With HSE06, we obtain for the point defect V_{Sc}^{0} (site 1 of 2) in Sc2InGaO6 in R3, #146 (40-atom cell) a computed largest Eg near the Fermi energy of 2.804 eV, a computed ε(lowest unoccupied) − ε(highest occupied) of 1.561 eV, a M_tot per cell of 3 μB and a maximum spin magnetic moment on a single atom of 0.582 μB.
Calculations on a (1 0 0)-oriented surface of ZrO2 in Pca2_1, #29 (10.6 Å film) with rigid-ion Morse (force field) yield a γ_surf of 2.1 J/m². In experiments on ZrO2 (monoclinic, P21/c), the mean surface energy is 2.9 J/m² (surface enthalpy, hydrated surface, averaged over facets, calorimetry on nanoparticles).
With PBE, we obtain for a (0 1 0)-oriented surface of MoMn in Cmmm, #65 (12.7 Å film) a net magnetization of 0.7 μB per atom.
With PBEsol, we obtain for the (010) surface of orthorhombic MgGeN2 in Pna21 (16.6 Å film) an electron affinity (EA) of 3.3 eV.
Calculations on the point defect Si_{Ga} (site 2 of 2) in In2Ga2Se3Te in P3m1, #156 (1 in 8) with PBE+D3(BJ) yield a substitutional energy of 1.5 eV.
With revTPSS, we obtain for CuZnS4 in P2_1/c, #14 (remark: doubtful: it includes the strain energy of another functional's geometry) a formation energy of -0.2 eV atom⁻¹.
Calculations on the point defect B_{i}^{0} in AlB2-type MnB2 (24-atom cell) with LDA yield a D(E) averaged from about 0.4 eV below to about 0.4 eV above EF of 0.415 states/eV per atom, a DOS spin polarization near EF of 1.32 %, a M_tot per cell of 0.942 μB and a maximum spin magnetic moment on a single atom of 2.045 μB.
Calculations on KY2AgO4 in C2/m, #12 with PBEsol yield a bulk modulus B of 98 GPa.
With PBE, we obtain for BiCuSeO in P4/nmm, #129 a mean atomic volume of 18 A^3/atom.
With WC, we obtain for a (11-20)-oriented surface of V2CP MAX phase (7.6 Å film) (remark: doubtful: it includes the strain energy of another functional's geometry) a γ_surf of 3.0 J/m².
Calculations on HfPdSi in Pnma, #62 with PBEsol yield a lattice parameter along the a axis of 6.531 Å, a lattice parameter b of 3.860 Å, a c-axis length of 7.530 Å, a density of 10.95 g/cm³, an avg. NN distance rNN of 2.552 Å and a shortest interatomic distance d_min of 2.469 Å. Measurements on it find a = 6.57, b = 3.874, c = 7.565 Å (diffraction, on the paper's own axes).
With PBE, we obtain for PdPt2Ni12 in C2/m, #12 a D(E) averaged from about 0.4 eV below to about 0.4 eV above EF of 1.515 states/eV per atom, a DOS spin polarization near EF of -65.70 %, a maximum spin magnetic moment on a single atom of 0.752 μB and an excess enthalpy over a mechanical mixture of R-3m PdNi4 and R-3m PtNi4 of -1.906 meV atom⁻¹.
With PBE, we obtain for a slab model of the (111) surface of SrF2 (about 10 Å thick, with H for the outermost F) an ionization potential of 5.6 eV.
Calculations on the point defect Hf_{Y} (site 3 of 3) in Y3Sc2InN6 in P3m1, #156 (1 in 9) with PBEsol yield a substitutional energy of -0.7 eV.
With EAM (force field), we obtain for PdAg3 in P-6m2, #187 a mean atomic volume of 16 A^3/atom.
Calculations on a (10-10)-oriented surface of Zr2AlN MAX phase (11.2 Å film) with PBEsol yield a D(E) averaged from about 0.2 eV below to about 0.2 eV above EF of 0.665 states/eV per atom.
Calculations on CaMgSi2O6 in R-3, #148 with LDA yield a formation energy of -3.1 eV atom⁻¹. In experiments on CaMgSi2O6 (diopside, C2/c), the formation enthalpy is -3210.8 kJ/mol (298.15 K).
With PBEsol, we obtain for the (010) surface of Si2N2O in Cmc21 (11.0 Å film) (remark: doubtful: it includes the strain energy of another functional's geometry) a γ_surf of 2.2 J/m².
Calculations on a 2D form of CaPb3I8 in P-3m1, #164 (1 layer) with PBE+D3(BJ) yield an ionization potential of 6.4 eV.
With PBE, we obtain for Al substituting for Si in ZnSiN2 in P3m1 (under +1.2% of biaxial strain in the (0001) plane (on the ordered crystal's own axes), 1 in 9) a lattice parameter along the a axis of 3.109 Å, a c-axis length of 5.250 Å, a ⟨dNN⟩ at the dopant site of 1.806 Å and a relative change in volume per atom of 0.106 %.
With HSE06, we obtain for a (0 0 1)-oriented surface of paratellurite (TeO2) (11.2 Å film) an ionization potential of 6.8 eV.
Calculations on the (110) surface of MgIn in P4/mmm (9.3 Å film) with PBE yield a workfunction of 3.9 eV.
Calculations on a (0 0 1)-oriented surface of LiAlO2 in P4_12_12, #92 (9.4 Å film) with PBE yield a γ_surf of 1.6 J/m².
With SevenNet-l3i5+D3(BJ) (machine-learned potential), we obtain for a neutral F interstitial in CuAu-ordered AgInSe2 in P-4m2 (32-atom cell, from the pure elements) a formation energy of -1.4 eV.